Within PBE0, SrCaHf2O6 in Imm2, #44 is found to have a computed direct gap E_g^dir of 6.51 eV, a ρ_calc of 7.26 g/cm³ and an E_compound − E_competing phases of 20 meV atom⁻¹.
Within HSE06 hybrid DFT, BaLa2O4 in R-3m is found to have a computed direct gap E_g^dir of 4.64 eV.
Within HSE06 hybrid DFT, Cs2AgGaBr6 in P2_1/m, #11 is found to have a computed direct gap E_g^dir of 3.25 eV.
cubic SrF2 in Fm-3m, #225 was studied in HSE06 hybrid DFT, where its computed direct gap E_g^dir equals 9.19 eV.
BaAl2Se4 in P4/nbm, #125 was studied in HSE06 hybrid DFT, where its computed direct gap E_g^dir equals 4.08 eV.
Fr3SnBr5 in P6_3/mcm, #193 was studied in HSE06 hybrid DFT, where its computed direct gap E_g^dir equals 3.37 eV.
Within BEEF-vdW, ZnBe2N2 in Immm, #71 is found to have a computed direct gap E_g^dir of 2.15 eV.
Li3H(NH2)2 in C2, #5 was studied in HSE06 hybrid DFT, where its computed direct gap E_g^dir equals 5.69 eV, its ρ_calc equals 1.06 g/cm³ and its E_compound − E_competing phases equals 48 meV atom⁻¹.
Zr3ON2S2 in R-3m, #166 was studied in HSE06 hybrid DFT, where its computed direct gap E_g^dir equals 2.79 eV.
Within r2SCAN meta-GGA, 2H delafossite AgInO2 is found to have a computed direct gap E_g^dir of 1.48 eV. When AgInO2 (3-layer polytype, R-3m) is measured, the smallest direct gap is 3.0 eV (powder, diffuse reflectance).
Within HSE06 hybrid DFT, Rb5KO3 in Amm2, #38 is found to have a computed direct gap E_g^dir of 3.03 eV.
Within HSE06 hybrid DFT, Tl2PbCdSe4 in I-42m, #121 is found to have a computed direct gap E_g^dir of 0.80 eV.
Within HSE06 hybrid DFT, r-BS in R-3m, #166 is found to have a computed direct gap E_g^dir of 4.37 eV.
V(OH)2 in P-3m1, #164 was studied in r2SCAN meta-GGA, where its computed direct gap E_g^dir equals 1.34 eV.
Na2CdTe2 in P-4m2, #115 was studied in HSEsol, where its computed direct gap E_g^dir equals 2.10 eV and its ρ_calc equals 4.02 g/cm³.
Tl2CO3 in R32, #155 was studied in HSE06 hybrid DFT, where its computed direct gap E_g^dir equals 4.08 eV.
RbSnIBr2 in P4/mbm was studied in HSE06 hybrid DFT, where its computed direct gap E_g^dir equals 0.85 eV.
Within r2SCAN meta-GGA, VSe in P6_3/mmc, #194 is found to have a computed direct gap E_g^dir of 1.44 eV.
Mg2FeH5 in I4/mmm, #139 was studied in HSE06 hybrid DFT, where its computed direct gap E_g^dir equals 2.30 eV.
SrGe2S5 in Cm was studied in HSE06 hybrid DFT, where its computed direct gap E_g^dir equals 3.56 eV.
CrVO5 in Pmn21 was studied in r²SCAN+rVV10, where its computed direct gap E_g^dir equals 1.78 eV.
O3-type NaCrO2 was studied in HSE06 hybrid DFT, where its computed direct gap E_g^dir equals 4.94 eV and its ρ_calc equals 4.38 g/cm³.
Within HSE06 hybrid DFT, IrTeI in C2/m, #12 is found to have a computed direct gap E_g^dir of 1.48 eV and a bandgap calculated with spin–orbit coupling (SOC) of 1.27 eV.
Within HSE06 hybrid DFT, TlGaMo2O8 in P-3m1, #164 is found to have a computed direct gap E_g^dir of 5.35 eV.
Within r2SCAN meta-GGA, Li2MnReO6 in R3, #146 is found to have a computed direct gap E_g^dir of 0.36 eV.
Cs3Na3Sb2 in P-4m2 was studied in HSE06 hybrid DFT, where its computed direct gap E_g^dir equals 0.93 eV.
Cs3NbS4 in Pnma was studied in r²SCAN+rVV10, where its computed direct gap E_g^dir equals 2.90 eV.
Within HSEsol, cubic Li3Bi in Fm-3m is found to have a computed direct gap E_g^dir of 1.74 eV, a bandgap calculated with spin–orbit coupling (SOC) of 0.22 eV, a ρ_calc of 5.24 g/cm³ and an E_compound − E_competing phases of -78 meV atom⁻¹. In the lab, it shows a band gap of 0.7 eV (thermal gap) and a density of 5.03 g/cm³ (cubic, X-ray).
FrF in Pm-3m, #221 was studied in r²SCAN+U, where its computed direct gap E_g^dir equals 6.02 eV.
Mn2FeMoO6 in R3, #146 was studied in HSE06 hybrid DFT, where its computed direct gap E_g^dir equals 1.08 eV.
Na3HoCl6 in P2_1/c, #14 was studied in HSE06 hybrid DFT (remark: 4f levels left out), where its computed direct gap E_g^dir equals 6.81 eV.
BaAuI3 in P4/nmm was studied in HSE06 hybrid DFT, where its computed direct gap E_g^dir equals 3.57 eV, its ρ_calc equals 4.98 g/cm³ and its E_compound − E_competing phases equals 46 meV atom⁻¹.